crystal  symmetry  theory  atomic volume [Å^3/atom]  measured
NaMnAs  P4/nmm  r2SCAN+rVV10  20.2  volume 20.87 Å³/atom (diffraction)
Mn<sub>3</sub>Fe<sub>2</sub>SiC  Fd-3m, cubic  DFT (r2SCAN)  11.2  -
ScV<sub>2</sub>Ge  P4/mmm, tetragonal  DFT (r2SCAN)  17.0  -
Pt<sub>4</sub>Si  P-42<sub>1</sub>c, tetragonal  DFT (r2SCAN)  15.0  -
SnCF<sub>8</sub>  P31m, trigonal  r2SCAN+rVV10  15.9  -
Al<sub>2</sub>Ge  Pmma, orthorhombic  DFT (r2SCAN)  18.3  -
quartz-type germanium(IV) oxide  -  DFT (r2SCAN)  13.6  volume 13.53 Å³/atom (diffraction)
Pt<sub>2</sub>ZrSe<sub>4</sub>  P-3m1, trigonal  r2SCAN+rVV10  22.1  -
SnMo<sub>3</sub>SiN<sub>5</sub>  P-3, trigonal  r2SCAN+rVV10  13.0  -
La<sub>2</sub>PtBiSb  R3m, rhombohedral  r2SCAN+D4  29.7  -
HfTi2Cr3Ge3  Pnma  DFT (r2SCAN)  15.7  -
La<sub>3</sub>PdAlS<sub>7</sub>  P6<sub>3</sub>, hexagonal  DFT (r2SCAN)  22.7  -